Calculations on Sc4As3N (space group No. 221) with PET-OMat-S (machine-learned potential) (remark: without LO-TO splitting) yield a highest phonon wavenumber at q = 0 (without LO–TO splitting) of 303 cm⁻¹.
With PET-MAD-S 1.6 (machine-learned potential), we obtain for Be2Hf (space group P6/mmm) (remark: without LO-TO splitting) a highest phonon wavenumber at q = 0 (without LO–TO splitting) of 583 cm⁻¹.
With PET-OMat-S (machine-learned potential), we obtain for TiPdSi2 (space group No. 47) (remark: without LO-TO splitting) a highest phonon wavenumber at q = 0 (without LO–TO splitting) of 349 cm⁻¹.
With HSE06, we obtain for TaO2 (space group I41/a) (+4.5% shear strain between [110] and [001]) (remark: without LO-TO splitting) a highest phonon wavenumber at q = 0 (without LO–TO splitting) of 839 cm⁻¹.
With PBEsol, we obtain for TaTi2 (space group No. 227) (remark: without LO-TO splitting) a highest phonon wavenumber at q = 0 (without LO–TO splitting) of 353 cm⁻¹.
Calculations on La2CoCuO6 (space group No. 148) with PET-OMat-S (machine-learned potential) (remark: without LO-TO splitting) yield a highest phonon wavenumber at q = 0 (without LO–TO splitting) of 523 cm⁻¹.
With PBEsol, we obtain for cubic SrTiO3 (space group Pm-3m) (-1.2% biaxial strain in the (111) plane) (remark: without LO-TO splitting) a highest phonon wavenumber at q = 0 (without LO–TO splitting) of 563 cm⁻¹. Measurements on unstrained SrTiO3 (cubic perovskite, Pm-3m) find a highest zone-centre phonon of 546 cm⁻¹ (earlier experimental reports).
Calculations on Na2LiWO3H3 (space group No. 146) with PET-OMAD-S (machine-learned potential) (remark: without LO-TO splitting) yield a highest phonon wavenumber at q = 0 (without LO–TO splitting) of 1617 cm⁻¹.
With PET-OMAD-S (machine-learned potential), we obtain for Mo2Ru3 (space group No. 156) (remark: without LO-TO splitting) a highest phonon wavenumber at q = 0 (without LO–TO splitting) of 245 cm⁻¹.
Calculations on Cs4TaNb3N8 (space group P-4) with SevenNet-l3i5 (machine-learned potential) (remark: without LO-TO splitting) yield a highest phonon wavenumber at q = 0 (without LO–TO splitting) of 1039 cm⁻¹.
With PBEsol, we obtain for CsK5As2 (space group P3m1) (remark: without LO-TO splitting) a highest phonon wavenumber at q = 0 (without LO–TO splitting) of 135 cm⁻¹.
Calculations on La4As2SbBi (space group No. 10) with PET-OMAD-S (machine-learned potential) (remark: without LO-TO splitting) yield a highest phonon wavenumber at q = 0 (without LO–TO splitting) of 140 cm⁻¹.
Calculations on Au2GeSe3 (space group No. 44) with PET-OMat-S (machine-learned potential) (remark: without LO-TO splitting) yield a highest phonon wavenumber at q = 0 (without LO–TO splitting) of 225 cm⁻¹.
With HSE06, we obtain for CoCu3Sn4 (space group No. 164) (remark: without LO-TO splitting) a highest phonon wavenumber at q = 0 (without LO–TO splitting) of 230 cm⁻¹.
With PET-OMat-S (machine-learned potential), we obtain for Cs3WO8 (space group I-42m) (remark: without LO-TO splitting) a highest phonon wavenumber at q = 0 (without LO–TO splitting) of 754 cm⁻¹.
Calculations on CoNi2Cu5 (space group No. 12) with MACE-MPA-0 (machine-learned potential) (remark: without LO-TO splitting) yield a highest phonon wavenumber at q = 0 (without LO–TO splitting) of 249 cm⁻¹.